{"formula": "Au3 Cu3 Sn2", "sg": "Amm2", "case": "uniaxial [010] strain of -4.5%", "xc": "PBEsol", "volume per atom [Å³/atom]": 16.4}
{"formula": "O3-type NaCrO₂", "case": "uniaxial [11̄00] strain of -2%", "xc": "MACE-MPA-0+D3(BJ) (machine-learned potential)", "remark": "not the ground state", "volume per atom [Å³/atom]": 10.5}
{"formula": "Cu8 Ni1 Pt3", "sg": "Pmmm", "xc": "EAM (force field)", "volume per atom [Å³/atom]": 11.8}
{"formula": "LaGa3Te4", "sg": "I422", "xc": "PET-OMat-S (machine-learned potential)", "volume per atom [Å³/atom]": 28.3}
{"formula": "Si4 Ti1 W1", "sg": "Amm2", "case": "uniaxial [001] strain of -1.2%", "xc": "r²SCAN", "volume per atom [Å³/atom]": 13.9}
{"formula": "ordered Ba₀.₅Sr₀.₅TiO₃", "sg": "P4/mmm", "case": "uniaxial [001] strain of -0.75%", "xc": "PET-OMAD-S (machine-learned potential)", "volume per atom [Å³/atom]": 12.1}
{"formula": "C1 Cd2 Na2 Te1", "sg": "Pmm2", "xc": "LDA", "volume per atom [Å³/atom]": 23.3}
{"formula": "zinc-blende ZnSe", "sg": "F-43m", "experiment": "volume = 22.55 Å³/atom (diffraction)", "xc": "PBE+D3(BJ)", "volume per atom [Å³/atom]": 22.5}
{"formula": "MgCoO2", "sg": "Cm", "xc": "rigid-ion Morse (force field)", "volume per atom [Å³/atom]": 12.0}
{"formula": "MgSnAs2", "sg": "R3m", "case": "-3% uniaxial strain along [0001]", "xc": "PBEsol", "volume per atom [Å³/atom]": 27.7}
{"formula": "SnScSbS4", "sg": "I-4m2", "xc": "PET-OMAD-S (machine-learned potential)", "volume per atom [Å³/atom]": 22.9}
{"formula": "Mg3Zn3W2N8", "sg": "Pm", "case": "+1.5% biaxial strain in the (001) plane", "xc": "SevenNet-l3i5 (machine-learned potential)", "volume per atom [Å³/atom]": 13.2}
{"formula": "Mn2 Sb1", "sg": "P4/nmm", "case": "AFM, alternating (100) planes", "experiment": "Mn2 Sb1 (P4/nmm): volume = 18.17 Å³/atom (diffraction)", "xc": "PBEsol", "volume per atom [Å³/atom]": 14.9}
{"formula": "Mo1 Ti1", "sg": "Cmmm", "xc": "LDA", "volume per atom [Å³/atom]": 15.1}
{"formula": "Co1 Lu2 O6 Zr1", "sg": "Fm3̄m", "xc": "r2SCAN+rVV10", "remark": "doubtful", "volume per atom [Å³/atom]": 12.1}
{"formula": "Pt4Ge3Si3", "sg": "P-6m2", "xc": "PBE", "volume per atom [Å³/atom]": 17.3}